Calculated properties

ScTaP<sub>2</sub> [P-3m1], under biaxial strain of +1% in the (0001) plane by PBEsol => volume 17 Å³ per atom
ordered Cd<sub>0.5</sub>Zn<sub>0.5</sub>S [P3m1] by revPBE => lowest optical phonon at the zone centre (negative if imaginary) 52.95 cm⁻¹
Ti<sub>5</sub>NbC<sub>3</sub>N<sub>3</sub> [P3m1] by MACE-MPA-0 (machine-learned potential) => bulk modulus 281 GPa
orthorhombic Pt10HgPbSi2 [Pmmm], -1.5% equibiaxial strain in (100) by LDA => density of states within about 0.4 eV of the Fermi level 0.443 states/eV per atom
ordered Hf<sub>0.5</sub>Ti<sub>0.5</sub>O<sub>2</sub> [I4<sub>1</sub>/a] by LDA => density 7.899 g/cm³, mean distance to the nearest neighbour 1.883 Å, lattice constant a 4.889 Å, lattice constant c 10.21 Å, shortest distance from Ti to another atom 1.838 Å [observed: Hf0.5Ti0.5O2 (Pbcn): density = 7.21 g/cm³]
Lu<sub>3</sub>Co<sub>3</sub>Ga<sub>8</sub> [Immm] by PBE => lattice constant a 4.078 Å, lattice constant b 9.612 Å, lattice constant c 12.00 Å
Li<sub>3</sub>BiO<sub>4</sub> [Pmn2<sub>1</sub>] by RPBE => lowest optical phonon at the zone centre (negative if imaginary) 65.38 cm⁻¹
Li4H4SeSO10 [P1], uniaxial ε_[100] = +1%, ε⊥ = 0 by PBEsol => energy relative to the unstrained cell -0.035 meV/atom, uniaxial stress, positive in tension 0.518 GPa
RuNiAl<sub>2</sub> [P4/mmm] by PET-OMat-S (machine-learned potential) => elastic constant C44 104.7 GPa
gallium phosphide [P6<sub>3</sub>mc], lattice parameters set to GaAs values by HSE06 => computed band gap 1.8 eV [observed: GaP (P63mc): band gap = 2.19 eV (nanostructure, film, 10 K, photoluminescence excitation)]
NiZnInSn [P3m1] by r2SCAN (remark: doubtful: it includes the strain energy of another functional's geometry) => energy of formation -0.1 eV per atom
2H-silicon, +2.4% uniaxial strain parallel to [0001] by PBEsol (remark: without LO-TO splitting) => top optical phonon 500 cm⁻¹ [observed: unstrained Si (4-layer polytype, P63/mmc): highest zone-centre phonon = 516 cm⁻¹ (powder, Raman at room temperature)]
hafnium monosilicide [Cmmm], relaxed from Cmmm by PBEsol => density of states within about 0.4 eV of the Fermi level 0.496 states/eV per atom
Ga2Ni3Er [P-62m] by PBE => volume 15 Å³ per atom
yttrium monochloride [R-3m] by PBE+D3(BJ) => density 3.772 g/cm³, mean distance to the nearest neighbour 2.760 Å, lattice constant a 3.683 Å, lattice constant c 27.96 Å, mean distance from the Y site to its 3 nearest neighbours 2.760 Å
Hf<sub>2</sub>Zr<sub>2</sub>C<sub>3</sub>N [R-3m], under biaxial strain of -0.5% in the (0001) plane by r2SCAN => computed band gap 0.0 eV
HfSi<sub>3</sub>C<sub>4</sub> [P3m1], 5 GPa by LAK => hole mass (harmonic mean over directions) 2.414 m_e
WO3 [P4/nmm], +1% uniaxial strain along [110] by PBE (remark: without LO-TO splitting) => top optical phonon 1002 cm⁻¹
Ga2AlP3 [P3m1] by PET-MAD-S 1.6+D3(BJ) (machine-learned potential) => volume 20 Å³ per atom
KCu<sub>2</sub>VSe<sub>4</sub> [Ama2] by PBEsol (remark: doubtful) => hole mass (harmonic mean over directions) 0.895 m_e
Mg<sub>2</sub>CdZnO<sub>4</sub> [P3m1], ordered, space group P3m1, 20% unlike pairs by HSE06@PBE => computed band gap 2.1 eV
AlB<sub>3</sub>N<sub>3</sub>As [Pmm2] by r2SCAN+D3(BJ) => computed smallest direct gap 1.143 eV
aluminum nitride by PBEsol => bulk modulus 202 GPa [observed: bulk modulus = 210 GPa (wurtzite, derived from measured elastic constants)]
Ga<sub>6</sub>AlSb<sub>7</sub> [Imm2], 3 GPa by CHGNet 0.3.0 (machine-learned potential) => volume 28 Å³ per atom